First-principles data

Formula  Space group  System  Method  Calculated bandgap energy [eV]  observed
Ru7Ir  Fmm2  -  HSE06  0.00  -
Zn3Hg2S3Te2  R3m  on the lattice of Cd2Zn3S3Te2  PBEsol  0.00  -
Sr2BaIn  P4mm  on the lattice of Sr2BaAl  PBEsol  0.00  -
Zn2Si  R-3m  -  HSE06  0.00  -
Ca4GeTe5  I4/mmm  -  HSE06  1.51  -
AuCrZr2  Fm-3m  -  HSE12s  0.00  -
AlGa2BN4  P-42m  -  evGW@r2SCAN  4.83  -
WTe2  R3m  -1.5% biaxial strain in the (0001) plane  DD-RSH-CAM  1.31  WTe2 (1T' monolayer, Pmn21): band gap 0.06 eV (monolayer, film, doped, ARPES)
Ir5Al4Ge  P4/mmm  -  v2-sregTM  0.00  -
Zn3HgS4  R3m  -  DD-RSH-CAM  2.29  -
Zn2RhScLa2  I4/mmm  -  HSE06  0.00  -
Bi2O2Se  I4/mmm  +2.4% shear strain between [100] and [001]  PBEsol  0.44  -
IrSeF  R3m  -  r2SCAN+D3(BJ)  1.36  -
trigonal NbLiO3  -  -  r2SCAN+rVV10  3.99  band gap 4.2 eV (trigonal, single crystal)
Ti3NbMoSi3  P4mm  on the lattice of Ti3NbMoAl3  rMS-RPBEl  0.00  -
CuAu-ordered AgInSe2  P-4m2  -  HISS  1.19  AgInSe2 (chalcopyrite, I-42d): band gap 1.24 eV (300 K)